Computed values

| Formula | Symmetry | System | Functional | Remark | Result | experiment |
|---|---|---|---|---|---|---|
| L12 CuNi3 | - | under 8 GPa | EAM (force field) | without LO-TO splitting | maximum zone-center phonon frequency (no LO-TO splitting) 335 cm-1 | - |
| MnPtNi6 | P4/mmm | - | WC | doubtful: it includes the strain energy of another functional's geometry | E_f -0.06 eV per atom | - |
| AlN | - | nanosheet | DFT-HSE06 | - | calculated band-gap energy 4.01 eV | - |
| ordered Ta2.5Nb2.5N6 | P321, #150 | using the Ta5V5N12 cell parameters | DFT-PBEsol | - | nearest-neighbor distance averaged over all atoms 2.070 angstrom; mean Nb-site bond distance (CN = 6) 2.099 angstrom | - |
| GeSi3O8 | Cmmm | +1% biaxial strain in the (001) plane | MACE-MPA-0 (machine-learned potential) | - | E(ε) − E(0) 2.170 meV/atom; mean in-plane normal stress in the tension-positive convention 4.009 GPa | - |
| Al7Ni | C2/m, #12 | -2.25% isotropic strain within the (001) plane | MACE-MPA-0 (machine-learned potential) | - | atomic volume 15.0 A^3/atom | - |
| ordered W0.5Mo0.5 | Cmmm, #65 | - | DFT-PBE | without LO-TO splitting | maximum zone-center phonon frequency (no LO-TO splitting) 242 cm-1 | - |
| AgAuCu2 | Pmm2, #25 | - | DFT-PBEsol | - | E_f 0.06 eV per atom | - |
| Sn3GeO4 | Cm | - | DFT-PBEsol | - | conduction-band effective mass 0.30 m_e | - |
| CsVMo2O8 | P-3m1 | - | DFT-r2SCAN | - | atomic volume 18.8 A^3/atom | volume 18.45 Å³/atom (diffraction) |
| ordered Al0.5In0.5P0.5As0.5 | R3m, #160 | +1.6% isotropic strain within the (11-20) plane | DFT-PBE | - | (11-20) out-of-plane strain -0.927 % | - |
| MoO6Te | P2_1/m, #11 | - | DFT (LDA) | doubtful | density of states within about 0.4 eV of the Fermi energy 0.152 states/eV per atom | - |
| Ge2Si | I-4m2, #119 | +1% isotropic strain within the (110) plane | Tersoff (force field) | - | E(ε) − E(0) 2.044 meV/atom; mean in-plane normal stress in the tension-positive convention 1.491 GPa | - |
| AgSbSe2 | P4/mmm, #123 | - | DFT-PBE | - | volumetric mass density 6.699 g/cm3; nearest-neighbor distance averaged over all atoms 2.825 angstrom; cell parameter a 4.124 angstrom; lattice parameter c 5.650 angstrom; mean Sb-site bond distance (CN = 6) 2.886 angstrom | AgSbSe2 (halite, Fm-3m): density 6.6 g/cm³ |
| As2Pt | I4/mmm, #139 | - | DFT-PBE | - | calculated band-gap energy 0.00 eV | As2Pt (Pa-3): band gap 0.55 eV |
| FeGdO3 | Pm-3m, #221 | under 20 GPa | DFT-r2SCAN | - | magnetic moment 1.92 μ_B/atom | FeGdO3 (orthoferrite, Pnma) at ambient pressure: saturation moment per atom 0.0098 μB (in a saturating field, weak ferromagnetic moment of canted antiferromagnet) |